First-principles data

[MN12-SX] AlPS2Se2 in P1: calculated band gap = 2.87 eV
[PBEsol] MgTi2Pd3 in P4/mmm, on the lattice of MgSc2Pd3: density of states within about 0.2 eV of the Fermi level = 1.183 states/eV per atom, spin polarisation near the Fermi level = 16.41 %, largest spin moment on one atom = 0.320 μB, Drude plasma energy (mean over directions) = 4.186 eV, Drude plasma energy (in the basal plane) = 4.165 eV, Drude plasma energy (along c) = 4.229 eV
[r²SCAN] Si2N2O in Cmc21, under +3.38% shear between [001] and [100]: static permittivity = 5.9; vs experiment: unstrained Si2N2O (orthorhombic, Cmc21): static permittivity 6.1 (ceramic, sintered with Li2O additive)
[PBEsol] RbSrIrH6 in F-43m, using the CsSrIrH6 cell parameters: lowest optical phonon at the zone centre (negative if imaginary) = 72.93 cm⁻¹, mean electronic relative permittivity = 3.477, long-wavelength refractive index (mean over directions) = 1.865, birefringence (extraordinary less ordinary index) = 0.000
[PBEsol] LuBiO4 in C2/c: transverse speed of sound in a polycrystal = 2.418 km/s, elastic Debye temperature = 346.5 K
[PET-MAD-S 1.6 (machine-learned potential)] YZrAl4 in F-43m (remark: without LO-TO splitting): top optical phonon = 429 cm-1
[HSE06+D3(BJ)] SeOF2 in P1: lowest optical phonon at the zone centre (negative if imaginary) = 88.26 cm⁻¹
[SCAN+rVV10] rhombohedral graphite (C) in R-3m, -1.6% biaxial strain in the (0001) plane: volume = 8.4 Å³/atom; vs experiment: unstrained C (R-3m): volume 8.74 Å³/atom (diffraction)